First-principles data

## RbNaTiO<sub>3</sub> (space group C2/c)
r2SCAN results
bulk elastic modulus: 68 GPa

## HgAsP (space group P-1)
r2SCAN+rVV10 results
elastic stiffness C11: 68.0 GPa
elastic stiffness C12: 48.9 GPa
elastic stiffness C13: 20.0 GPa
elastic stiffness C22: 59.3 GPa
elastic stiffness C23: 17.5 GPa
elastic stiffness C33: 32.9 GPa

## FeIrO<sub>4</sub> (space group P2/c)
HSE06 results
computed bandgap energy: 0.00 eV

## TaV<sub>2</sub>Ga<sub>2</sub> (space group P4/mbm)
r2SCAN results
electric field gradient (EFG) V<sub>zz</sub> at tantalum nuclei: -3.88 ×10²¹ V/m²
electric field gradient asymmetry η at the tantalum nucleus: 0.22
absolute value of eQV_zz/h at the tantalum nucleus: 297 MHz
highest NQR transition frequency for Ta: 63.4 MHz
electric field gradient (EFG) V<sub>zz</sub> at vanadium nuclei: 2.39 ×10²¹ V/m²
electric field gradient asymmetry η at the vanadium nucleus: 0.72

## CuIn<sub>2</sub>S<sub>3</sub>Cl (space group R-3m)
r2SCAN results
formation energy from the elements: -0.80 eV atom⁻¹

## Li2AgSb (space group F-43m)
r2SCAN results
atomic volume: 18.1 Å^3/atom
experiment: volume = 17.83 Å³/atom (diffraction)

## Hf<sub>2</sub>InB (space group P6<sub>3</sub>/mmc)
r2SCAN results
electronic density of states N(E<sub>F</sub>) with SO coupling: 0.48 per eV per atom

## ordered CaHf<sub>0.5</sub>Zr<sub>0.5</sub>P<sub>2</sub> (space group P2/m)
r2SCAN results
elastic stiffness C11: 167 GPa
elastic stiffness C12: 41.9 GPa
elastic stiffness C13: 52.6 GPa
elastic stiffness C22: 167 GPa
elastic stiffness C23: 53.1 GPa
elastic stiffness C33: 152 GPa

## Y4Zn (space group C2/m)
r2SCAN results
Y 4d electron count per atom (filled states): 2.2
centre of gravity of the occupied Y 4d states with respect to the Fermi energy: -1.16 eV
Zn 3d electron count per atom (filled states): 9.9
centre of gravity of the occupied Zn 3d states with respect to the Fermi energy: -7.24 eV

## Co<sub>5</sub>CuAl<sub>6</sub> (space group Cmmm)
r2SCAN results
formation energy from the elements: -0.48 eV atom⁻¹

## magnesia (MgO) (space group Ibam)
r2SCAN shifted to the HSE06 gap results
static index of refraction (electronic only): 1.63
electronic part of the relative permittivity (ε<sub>el</sub>): 2.65
refractive index n (λ = 589 nm): 1.65
Δn(λ → ∞): 0.020
refractive-index anisotropy at 589 nm: 0.021
constringence: 47
experiment: MgO (Fm-3m): electronic permittivity = 3.01; MgO (fcc, Fm-3m): refractive index = 1.736 (at 589 nm)

## CsTl<sub>2</sub>CaCl<sub>5</sub> (space group Immm)
r2SCAN+rVV10 results
electric field gradient (EFG) V<sub>zz</sub> at cesium nuclei: 3.80 ×10²¹ V/m²
electric field gradient asymmetry η at the cesium nucleus: 0.61
absolute value of eQV_zz/h at the cesium nucleus: 0.315 MHz
highest NQR transition frequency for Cs: 0.065 MHz
electric field gradient (EFG) V<sub>zz</sub> at thallium nuclei: -7.91 ×10²¹ V/m²
electric field gradient asymmetry η at the thallium nucleus: 0.61